r2SCANh run on defect chalcopyrite HgIn₂Se₄ finished: calculated band gap = 1.6 eV [expt.: band gap 1.58 eV (experimental column of Table 2)]
G₀W₀@r2SCAN, plus r2SCAN's shift by spin-orbit coupling run on Ba₂BiInSe₅ in Cmc2₁, geometry optimized at the r²SCAN+rVV10 level finished: calculated band gap = 2.0 eV [expt.: optical gap 1.4 eV (powder, 298 K, diffuse reflectance)]
HSEsol run on AgCs₂S₄V in Fddd finished: calculated band gap = 2.4 eV
optB86b-vdW run on Eu2ZnGe2OS6 in P-421m finished: calculated band gap = 0.0 eV [expt.: band gap 2.35 eV (powder, diffuse reflectance)]
B3LYP run on AsKSe₂ in Cc, geometry optimized at the r²SCAN+rVV10 level finished: calculated band gap = 2.7 eV
mTASK run on BaOSZn in Cmcm, using the r²SCAN-relaxed structure finished: calculated band gap = 3.8 eV [expt.: band gap 3.9 eV (powder, diffuse reflectance)]
vdW-DF-cx run on half-Heusler FeNbSb finished: calculated band gap = 0.6 eV [expt.: band gap 0.41 eV (room-temperature FTIR reflectance)]
HSE06 run on alpha-AgGaO₂ finished: calculated band gap = 2.0 eV [expt.: optical gap 2.38 eV (optical onset)]
r2SCAN0 run on chalcopyrite CuGaTe₂ in I4̄2d finished: calculated band gap = 2.3 eV [expt.: band gap 1.24 eV (chalcopyrite)]
B3LYP run on NiSbY in F4̄3m, using the r²SCAN-relaxed structure finished: calculated band gap = 0.9 eV
G₀W₀@r2SCAN run on omeiite (As₂Os) in Pnnm, using the r²SCAN-relaxed structure finished: calculated band gap = 1.0 eV [expt.: optical gap 0.9 eV (298 K, diffuse reflectance)]
r2SCAN run on BKO₂ in R3̄c finished: calculated band gap = 4.8 eV
CAM-B3LYP run on ClNa₃O₄W in P4/nmm, using the r²SCAN-relaxed structure finished: calculated band gap = 9.3 eV
HSE06, changed by as much as spin-orbit coupling changes the semilocal one run on weissbergite (S₂SbTl), geometry optimized at the r²SCAN+rVV10 level finished: calculated band gap = 1.8 eV [expt.: band gap 1.56 eV (300 K, indirect, reflectivity)]
B3LYP run on BiEuO₉W₂ in Pnma, using the r²SCAN-relaxed structure finished: calculated band gap = 2.9 eV
r2SCAN0 run on chalcopyrite AgInSe2 in I-42d finished: calculated band gap = 1.9 eV [expt.: band gap 1.23 eV (chalcopyrite, 200 K, optical absorption)]
RPBE run on Br₅Pb₂Rb in I4/mcm finished: calculated band gap = 3.1 eV [expt.: optical gap 3.47 eV (polarized optical absorption edge)]
B3LYP run on AsClHg₃S₄ in P6₃mc (remark: it relaxed far from the starting structure) finished: calculated band gap = 2.8 eV [expt.: optical gap 2.41 eV (taken as an indirect gap, at room temperature, from a Tauc plot of absorption, on a single crystal)]
PBE0 run on BaCuFTe in P4/nmm, using the r²SCAN-relaxed structure finished: calculated band gap = 2.6 eV [expt.: band gap 2.3 eV]
r2SCAN+rVV10 run on ClTl in Pm3̄m finished: calculated band gap = 2.4 eV [expt.: band gap 3.2 eV (cubic)]
HSE06 run on BiCu₃S₃ in P2₁2₁2₁, using the r²SCAN-relaxed structure finished: calculated band gap = 1.7 eV [expt.: optical gap 1.4 eV (direct forbidden Tauc fit, optical absorption)]
B3LYP run on Pd3P2S8 in P-3m1, on the r2SCAN+rVV10 structure finished: calculated band gap = 3.0 eV [expt.: band gap 2.12 eV]
G₀W₀@r2SCAN run on PbTe₃Tl₄ in I4/mcm, geometry optimized at the r²SCAN+rVV10 level finished: calculated band gap = 0.7 eV [expt.: band gap 0.19 eV (tetragonal, single crystal, ellipsometry / UV-vis diffuse reflectance)]
r2SCAN0 run on chalcopyrite AgAlTe₂ finished: calculated band gap = 3.1 eV [expt.: band gap 2.35 eV]